| crystal | symmetry | case | experimental value | functional | remark | result |
|---|---|---|---|---|---|---|
| Fe3 Mo1 Si2 | P4/mmm | uniaxial [001] strain of +1.6%, laterally clamped | - | r2SCAN | - | density of states within about 0.2 eV of the Fermi level 0.485 states/eV per atom; energy relative to the unstrained cell 4.054 meV/atom; uniaxial stress, positive in tension 6.980 GPa |
| GaSb | P42/mnm | - | - | HISS | - | lowest optical phonon at the zone centre (negative if imaginary) 17.12 cm⁻¹ |
| LiBSe2 | I-42d | at 1.5 GPa | - | PBEsol | - | static dielectric constant 8.4 |
| Ba2 O1 Te1 | P4/mmm | - | Ba2 O1 Te1 (P4/nmm): volume = 31.49 Å³/atom (200 K, diffraction) | r2SCAN | - | volume 34.9 Å³/atom |
| NaScBi2O6 | R3 | - | - | r2SCAN+D3(BJ) | - | mean electron effective mass 0.51 m_e |
| Ag1 Co1 Ir1 | I4mm | with the lattice vectors of CoNiAg | - | PBEsol | - | lowest optical phonon at the zone centre (negative if imaginary) 133.3 cm⁻¹ |
| MAX-phase V2CGa | - | - | - | PBEsol | - | resistivity from phonons at 300 K (in the basal plane) 14.95 μΩ cm; resistivity from phonons at 300 K (along c) 32.36 μΩ cm; electron-phonon coupling constant λ 0.269; electrons' mean free path at 300 K 6.789 nm |
| S2 Se4 Zr3 | R3 | uniaxially strained by +1% along [0001] | - | DD-RSH-CAM | - | calculated band gap 1.33 eV |
| Ir1 Nb1 | Cmmm | - | - | optB86b-vdW | - | density of states within about 0.2 eV of the Fermi level 0.786 states/eV per atom; mean Fermi velocity 4.413 10⁵ m/s |
| Ba3 Ga4 Si4 Sr1 | P-6m2 | - | - | r2SCAN | - | volume 26.1 Å³/atom |
| S3 Se2 Te1 Zr3 | Cm | (001)-plane biaxial strain: -0.75% | - | LDA | - | density of states within about 0.2 eV of the Fermi level 0.135 states/eV per atom |
| Cu1 In1 Sn1 | P2_1/m | - | - | vdW-DF3-opt2 | doubtful: it includes the strain energy of another functional's geometry | formation energy 0.02 eV/atom |
| A15 trivanadium silicide | - | - | volume = 13.03 Å³/atom (diffraction) | HSE06 | - | volume 12.7 Å³/atom |
| ordered Si0.5Ge0.5 | P-4m2 | uniaxially strained by +2% along [100] | - | PBEsol | - | volume 21.5 Å³/atom |
| WSTe | R3m | at 1.5 GPa | - | HLE16 | - | calculated band gap 0.87 eV |
| Ca1 Cl4 Rb2 | I4/mmm | - | - | vdW-DF-cx | - | volume 32.2 Å³/atom |
| ordered Nb0.2Ta0.8 | I4/mmm | - | - | PBEsol | - | resistivity times mean free path, ρλ (in the basal plane) 4.239 10⁻¹⁶ Ω m²; resistivity times mean free path, ρλ (along c) 4.999 10⁻¹⁶ Ω m²; Poisson's ratio (Hill average) 0.364; longitudinal speed of sound in a polycrystal 4.294 km/s; transverse speed of sound in a polycrystal 1.983 km/s; elastic Debye temperature 255.6 K |
| Mg2AgAlTe4 | I-42m | - | - | HSE06 | - | calculated band gap 2.62 eV |
| Cl1 Fe1 K1 O6 | P312 | - | - | r2SCAN+rVV10 | - | formation energy -0.58 eV/atom |
| Hf1 O4 Sn1 | C2/c | - | - | MACE-MPA-0 (machine-learned potential) | - | volume 11.6 Å³/atom |
| Rh4 Ru2 Sc3 Zr3 | I4/mmm | - | - | r2SCAN | - | density of states within about 0.4 eV of the Fermi level 0.469 states/eV per atom; shear modulus (Hill average) 63.08 GPa; Young's modulus (Hill average) 168.0 GPa; elastic constant C11 256.4 GPa; elastic constant C12 131.3 GPa; elastic constant C13 113.5 GPa |
| C1 O4 Si1 | P1 | - | - | r2SCAN | - | calculated band gap 7.17 eV |
| As1 Ga1 In5 P1 Sb4 | Cm | uniaxially strained by +0.5% along [100] | - | PBEsol | - | volume 30.9 Å³/atom |
| Al1 N3 P1 Sb3 | P3m1 | with the lattice vectors of In3AlN3P | - | SOGGA | - | density of states within about 0.2 eV of the Fermi level 0.334 states/eV per atom |
| ordered Mg0.5Zn0.5Te | P-4m2 | - | - | HSE06 | without LO-TO splitting | highest zone-center phonon frequency 300 cm-1 |
| Hf2TaNbC4 | Cmmm | - | - | HSE12s+SOC | - | density of states within about 0.2 eV of the Fermi level 0.253 states/eV per atom |
| TiNiCuAl | F-43m | -0.5% biaxial strain in the (001) plane | - | MACE-MPA-0 (machine-learned potential) | - | lowest optical phonon at the zone centre (negative if imaginary) 118.8 cm⁻¹ |
| PdCu4As | F-43m | - | - | PET-OMAD-S (machine-learned potential) | without LO-TO splitting | highest zone-center phonon frequency 358 cm-1 |
| CdO | F-43m | at 6 GPa | CdO (Fm-3m) at ambient pressure: volume = 12.94 Å³/atom (diffraction) | PBEsol | - | volume 15.5 Å³/atom |
| Mg1 Si4 Sr1 | P6/mmm | - | - | r2SCAN | - | formation energy -0.06 eV/atom |
| potassium diiodoaurate | P6_3/mmc | - | - | r2SCAN | - | mean electronic relative permittivity 2.669; long-wavelength refractive index (mean over directions) 1.634; birefringence (extraordinary less ordinary index) 0.365 |
| Mo3 Nb1 Ru4 | P-6m2 | - | - | HISS | - | density of states within about 0.2 eV of the Fermi level 0.684 states/eV per atom |